* zinc-blende aluminum monophosphide [F-43m, #216]: DFT (PBEsol) volume 20.5 A^3/atom
* dirhenium heptoxide (Re2O7) [P2_12_12_1, #19]: DFT-LDA E_f -1.76 eV atom⁻¹; vs measured: formation enthalpy = -1240.1 kJ/mol (298 K)
* ω-tungsten diboride: HSE06, corrected for spin-orbit coupling E_f -0.32 eV atom⁻¹
* NaGe3P3 [Pmc2_1, #26]: rVV10 E_f -0.19 eV atom⁻¹
* K4Nb2S11 [Pca21]: optB88-vdW unit cell dimension a 13.171 Å, b-axis length 7.420 Å, unit-cell edge length c 17.926 Å; vs measured: a = 13.107, b = 7.471, c = 17.966 Å (293 K, diffraction, on the paper's own axes)
* SnP2S6 [R3]: r2SCAN meta-GGA cohesive energy E_coh 3.43 eV atom⁻¹
* 3R-silver gallate: B3LYP theoretical band-gap energy 2.29 eV; vs measured: band gap = 2.38 eV (α, delafossite)
* V2GeC [P63/mmc]: MS2 c33 306 GPa, c44 174 GPa, c66 89.7 GPa
* α-InCl [P213]: r2SCAN+rVV10 E_f -1.01 eV atom⁻¹; vs measured: formation enthalpy = -186.2 kJ/mol, or -0.9649 eV/atom (298.15 K)
* thorium oxide (ThO2) [Fm-3m, #225]: r2SCAN0 bulk modulus 210 GPa; vs measured: bulk modulus = 193 GPa (fluorite)
* rock-salt calcium monotelluride: r2SCAN0 unit cell dimension a 6.381 Å; vs measured: a = 6.345 Å (rocksalt)
* alpha-molybdic oxide [Pnma, #62]: r2SCAN meta-GGA cohesive energy E_coh 5.56 eV atom⁻¹; vs measured: cohesive energy = 2136 kJ/mol (orthorhombic, atomization energy at 0 K)
* Ti3GeC2 [P63/mmc]: vdW-DF3-opt2 unit cell dimension a 3.081 Å, unit-cell edge length c 17.750 Å; vs measured: a = 3.077, c = 17.76 Å (Ti3SiC2 type)
* zircon-type holmium vanadate: RPBE bulk modulus 117 GPa; vs measured: bulk modulus = 143 GPa (powder, high-pressure X-ray diffraction in argon)
* zinc-blende gallium mononitride [F-43m, #216]: revPBE volume 12.0 A^3/atom; vs measured: GaN (P63mc): volume = 11.52 Å³/atom (diffraction)
* green phase BaYb2CuO5: DFT-LDA unit cell dimension a 11.807 Å, b-axis length 5.487 Å, unit-cell edge length c 6.971 Å; vs measured: a = 12.065, b = 5.615, c = 7.057 Å (diffraction, on the paper's own axes)